DFT results

tetragonal Al2YIn2N5 in I-4m2 by r²SCAN → average volume per atom 13.8 Å^3/atom
monoclinic Nb6Al2MgC3 in Cm, Cm order with 67% unlike pairs by r²SCAN → average volume per atom 14.9 Å^3/atom
UIr in P21/c by GGA-PBEsol → average volume per atom 19.5 Å^3/atom [measured: UIr (P21): volume = 20.57 Å³/atom (diffraction)]
ZnSnO3 in P4/mbm by GGA-PBEsol → average volume per atom 11.8 Å^3/atom
C10H8N3O6V in C2 by r2SCAN+D3(BJ)-ATM → average volume per atom 9.9 Å^3/atom [measured: volume = 10.31 Å³/atom (293 K, diffraction)]
rhombohedral Sn2MgSrO6 in R3 by GGA-PBEsol → average volume per atom 12.7 Å^3/atom
hexagonal CuCo3LuC in P6/mmm, +1.6% uniaxial strain along [0001] by GGA-PBEsol → average volume per atom 11.6 Å^3/atom
hexagonal YHCl2 in P63/mmc, +1% uniaxial strain along [1-100] by rVV10 → average volume per atom 19.8 Å^3/atom